crystal	space group	case	theory	result	measured
Ga5BAsSb5	Pmm2, no. 25	-	PET-OMat-S (machine-learned potential)	bulk modulus 52 GPa	-
Zn3As2	Ia-3, no. 206	+2% biaxial strain parallel to (001)	r2SCAN meta-GGA	volume 20.7 Å³/atom	unstrained Zn3As2 (Pn-3m): volume 19.61 Å³/atom (diffraction)
BN	-	2D sheet	WC	theoretical band gap 4.66 eV	-
FeMo2	P-3m1, no. 164	P-3m1 site ordering, fraction of unlike pairs = 42%	r2SCAN+rVV10	net moment 0.82 μB/atom	-